Simulation summary

[DFT-r2SCAN] AlB2-type TaB₂ in #191, under biaxial strain of -1% in the (112̄0) plane: volume = 9 Å³ per atom [experimental value: unstrained TaB2 (P6/mmm): volume = 8.81 Å³/atom (diffraction)]
[PBE0] cubic BP, +3% equibiaxial strain in (001), other strain components zero: computed band gap = 2.4 eV [experimental value: unstrained BP (adamantine, F-43m): band gap = 2.0 eV (300 K)]
[DFT-PBE] D022 Al₃Ti: density of states within about 0.2 eV of the Fermi level = 0.446 states/eV per atom, mean Fermi velocity = 4.555 10⁵ m/s
[PBE+D3] AlAs, under uniaxial strain of -1% in the [001] direction (remark: doubtful: the result may have an error that comes from the set-up or the analysis): mean electron mass = 0.34 electron masses [experimental value: unstrained AlAs (zincblende, F-43m): electron mass = 0.35 m_e (X minimum)]
[DFT-PBEsol] hcp Ag, under uniaxial strain of +3% in the [11̄00] direction (remark: doubtful): energy relative to the unstrained cell = 4.558 meV/atom
[DFT-PBEsol] GaBAs₂ in #166: bulk modulus = 86 GPa
[RPBE] ordered Sc₀.₅Ga₀.₅N in #166, +1% equibiaxial strain in (0001), other strain components zero: energy relative to the unstrained cell = 3.060 meV/atom, mean in-plane stress, positive in tension = 4.678 GPa
[DFT-PBEsol] SnAuAg in #160: lowest optical phonon at the zone centre (negative if imaginary) = 60.03 cm⁻¹